Computed values

HfO5PbSi (C2/c), -1.5% (100) biaxial strain; GGA-PBEsol (remark: doubtful); mean electron effective mass 1.40 electron masses
H4PbNCl3 (R3); r²SCAN; hole mass (harmonic mean over directions) 0.440 m_e
Al6CoNi2Pt3 (Pm), lattice fixed to that of CoNi2Cu3Al6; r2SCAN+rVV10; density of states within about 0.4 eV of the Fermi level 0.337 states/eV per atom; spin polarisation near the Fermi level -8.08 %; largest spin moment on one atom 1.099 μB
CdO5RhSr2 (Immm); PBEsol+SOC; density of states within about 0.2 eV of the Fermi level 0.310 states/eV per atom
AsCaNa (F-43m), lattice fixed to that of NaCaP; HSE06+BSE; median energy of the optical transitions 4.124 eV
MnPd (P4/mmm), under 6 GPa; GGA-PBEsol (remark: not the ground state); volume 13.9 Å³ per atom [expt.: MnPd (P4/mmm) at ambient pressure: volume 14.84 Å³/atom (diffraction)]
Fe2PdCo6 (C2/m); HISS; computed band gap 0.00 eV
zircon-type LuO4V, +3% (001) biaxial strain; LAK; computed band gap 3.53 eV [expt.: unstrained LuO4V (I41/amd): band gap 3.76 eV (optical absorption)]
CdPb2S4Sn (C2/m); LDA; hole mass (harmonic mean over directions) 0.244 m_e
Au2S4SiSr (I222); DD-r2SCANH; computed smallest direct gap 3.061 eV
NiTi2W3 (C2); MACE-MPA-0 (machine-learned potential) (remark: doubtful); formation energy 0.08 eV per atom
F7K3Mg2 (I4/mmm); GGA-PBEsol; hole mass (harmonic mean over directions) 3.393 m_e